Computed values

| Crystal | Symmetry | System | Functional | Remark | Result | observed |
|---|---|---|---|---|---|---|
| SrFeO2Cl | C2/m | (110) face, film 10.8 angstroms in thickness | DFT (PBEsol) | not the ground state | E_surf 0.7 J m⁻² | - |
| palmierite-type strontium orthovanadate | - | Pb_Sr defect (10-fold site), 1/6 substitution | mBEEF | - | theoretical maximum bandgap in the neighbourhood of the Fermi energy 4.053 eV; theoretical energy gap between occupied and unoccupied states 4.053 eV | undoped Sr3V2O8 (R-3m): band gap 3.45 eV (powder, 295 K, UV-visible diffuse reflectance) |
| cubic Laves phase ScNi2 | - | Nb_Sc defect, 1/8 substitution | LAK | doubtful: it includes the strain energy of another functional's geometry | substitution energy 1.2 eV | - |
| CoPdNi4 | P3m1 | (11-20) face, film 3.8 angstroms in thickness | hybrid DFT (HSE06) | - | theoretical E_gap 0.0 eV | - |
| ScRh6As4 | P-6m2 | Vac_Rh⁰ defect (4-fold site), 33-atom supercell, elemental reference states | hybrid DFT (HSE06) | doubtful: it includes the strain energy of another functional's geometry | defect formation energy 1.3 eV | - |
| La3Rh7Au2 | C2/m | - | DFT (r2SCAN) | - | a 9.359 Å; length of lattice vector b 5.403 Å; lattice constant c 9.403 Å | - |
| Ge3Sn2SiN8 | Pm | Sb_Sn defect (site 1 of 2), 1/4 substitution | DFT (r2SCAN) | - | theoretical maximum bandgap in the neighbourhood of the Fermi energy 0.535 eV; theoretical energy gap between occupied and unoccupied states 0.030 eV | - |
| tantalum digermanide | P3212 | Ni_Ge defect, 1/18 substitution | DFT (PBEsol) | - | substitution energy 0.2 eV | - |
| Hg2ZnTe3 | I-4m2 | (100) face, film 6.7 angstroms in thickness | hybrid DFT (HSE06) | - | electron affinity 3.8 eV | - |
| NbCr2Mn3Ru6 | C2/m | - | DFT (PBEsol) | - | average DOS within approximately ±0.4 eV of the Fermi level 0.955 states/eV per atom; spin polarization near the Fermi level 55.95 %; highest spin moment of any atom 3.138 μB; energy relative to the composition-weighted average of NbMnRu2 and CrMnRu2 in their P4/mmm forms 10.79 meV/atom | - |
| K2MgCoH6 | P-3 | neutral Li interstitial, 30-atom cell | DFT (r2SCAN) | - | maximum atomic displacement in the host lattice 0.737 Å | - |
| stannite Cu2HgGeS4 | I-42m | - | hybrid DFT (HSE06) | - | theoretical maximum bandgap in the neighbourhood of the Fermi energy 1.181 eV; theoretical energy gap between occupied and unoccupied states 1.181 eV | Cu2HgGeS4 (high-temperature orthorhombic, Pmn21): band gap 1.6 eV |
| CaSb2F12 | C2 | - | rVV10 | - | theoretical E_gap 4.2 eV | - |
| ordered Sr0.2Ca0.8O | C2/m | (010) face, film 5.1 angstroms in thickness | DFT (PBEsol) | - | theoretical min. direct gap 1.518 eV | - |
| TaCo4Cu | F-43m | Au_Cu defect, 1/4 substitution | SevenNet-0 (machine-learned potential) | - | substitution energy -0.1 eV | - |
| CaW2B6 | Immm | - | vdW-DF3-opt2 | - | average DOS within approximately ±0.4 eV of the Fermi level 0.279 states/eV per atom | - |
| Cs2LiFeCl6 | Fm-3m | - | DFT (r2SCAN) | not the ground state; doubtful | CBM effective mass 3.72 m0 | - |
| YBiV2O8 | I-4m2 | (100) surface, 3.6 Å film | SOGGA | doubtful: it includes the strain energy of another functional's geometry | E_surf 0.5 J m⁻² | - |
| NaPSe3 | C2/m | (010) face, film 15.3 angstroms in thickness | hybrid DFT (HSE06) | - | E_surf 0.2 J m⁻² | - |
| SrY2S3 | P-3m1 | (11-20) face, film 5.9 angstroms in thickness | hybrid DFT (HSE06) | - | vacuum work function 2.3 eV | - |
| TiMn2S6 | P-3m1 | P_S defect (site 2 of 3), 1/24 substitution | HSE03 | - | total spin magnetic moment of the cell 23.1 μB; highest spin moment of any atom 3.504 μB | - |
| In4AlGa7P6As6 | P1 | - | PET-OMAD-S+D3(BJ) (machine-learned potential) | - | mean atomic volume 22 Å³/atom | - |
| Ti5AlSb2 | I4/mcm | (101) face, film 6.9 angstroms in thickness | DFT (PBEsol) | - | average DOS within approximately ±0.2 eV of the Fermi level 1.342 states/eV per atom | - |
| La6As2P3S | C2/m | Vac_As⁰ defect, 36-atom supercell, elemental reference states | DFT (PBEsol) | - | defect formation energy 3.3 eV | - |